Compound  Space group  System  Functional  Remark  Result  experiment
MnSi35C36  P3m1  -  DFT-r2SCAN  the magnetic order is undecided  net moment 0.0 μB/atom  -
Ca2FeNb3Nd2O14  P2/c  -  DFT-r2SCAN  4f moments left out  largest atomic moment 3.93 μB; magnetisation 0.00 T; lead of parallel spins over the best other order -12 meV per magnetic atom  -
Cu2HgSnTe4  I-42m  -  r²SCAN+rVV10  -  volume 30 Å³/atom  -
CsHgSe3Y  Cmcm  -  r²SCAN+rVV10  -  calculated band gap 1.8 eV  band gap 2.54 eV (single crystal, (001) face, single-crystal optical absorption)
BaCu12Sc12Se36Sr11  Imm2  -  DFT-r2SCAN  -  energy of formation -1.7 eV/atom  -
NSi3Ta5  P6_3/mcm  -  DFT-r2SCAN  -  energy of formation -0.8 eV/atom  -
As2O6Pb  P-31m  -  DFT-HSE06  -  calculated least direct gap 4.24 eV; calculated band gap with spin-orbit coupling 3.67 eV  -
As2CaMg2  P-3m1  -  r²SCAN+rVV10  -  volume 23 Å³/atom  volume 23.26 Å³/atom (diffraction)
YVB4  Pbam  -  DFT-r2SCAN  -  calculated band gap 0.0 eV  -
CdCuZr  P4/nmm  -  DFT-r2SCAN  -  volume 18 Å³/atom  -
ZrNb3N4  P-6m2  (10-10) surface  DFT-r2SCAN  -  surface energy 2.5 J/m2  -
In7O32OsV8  C2/m  -  DFT-r2SCAN  the magnetic order is undecided  net moment 0.0 μB/atom  -
NiSr4Zn3  Pmm2  -  DFT-PBEsol  -  net moment 0.0 μB/atom  -
Co2RuSn3  Pmma  -  DFT-r2SCAN  -  bulk modulus 129 GPa  -
ZrGeO4  I41/a  -  DFT-r2SCAN  -  electronic permittivity by r2SCAN 4.52  -
BHf5N4  I4/m  -  DFT-PBEsol  -  calculated band gap 0.0 eV  -